[RPBE] LaVI5O16 (space group P21/c): mean atomic volume = 17.9 Å³ per atom [expt.: volume = 15.52 Å³/atom (293 K, diffraction)]
[PBE] wurtzite-stannite Cu2CdGeS4 (space group Pmn2_1): mean atomic volume = 20.4 Å³ per atom [expt.: volume = 19.85 Å³/atom (diffraction)]
[PBE+D3] Rb4Ge(P2Se6)2 (space group Pca21): mean atomic volume = 29.3 Å³ per atom [expt.: volume = 30.18 Å³/atom (293 K, diffraction)]
[vdW-DF-cx] LaSbS2Br2 (space group P2_1/c): mean atomic volume = 27.3 Å³ per atom [expt.: volume = 28.48 Å³/atom (diffraction)]
[revPBE] Cr2SiO4 (space group Fddd): mean atomic volume = 11.8 Å³ per atom [expt.: volume = 10.89 Å³/atom (diffraction)]
[RPBE] Sr-åkermanite (Sr2MgSi2O7): mean atomic volume = 14.8 Å³ per atom [expt.: volume = 13.81 Å³/atom (293 K, diffraction)]
[r²SCAN+D4] wolframite InTaO4 (space group P2/c): mean atomic volume = 12.0 Å³ per atom [expt.: volume = 11.98 Å³/atom (diffraction)]
[optB86b-vdW] MgCu2-type YFe2: mean atomic volume = 15.4 Å³ per atom
[vdW-DF-cx] RbPb2Br5 (space group I4/mcm): mean atomic volume = 31.5 Å³ per atom [expt.: volume = 32.05 Å³/atom (diffraction)]
[revPBE] Ir2S3 (space group Pbcn): mean atomic volume = 16.2 Å³ per atom
[vdW-DF-cx] Th3P4-type Zr3N4: mean atomic volume = 10.8 Å³ per atom [expt.: volume = 10.94 Å³/atom (diffraction)]
[optB86b-vdW] Pb2VO2(SeO3)2Cl (space group P21): mean atomic volume = 15.7 Å³ per atom [expt.: volume = 15.75 Å³/atom (293 K, diffraction)]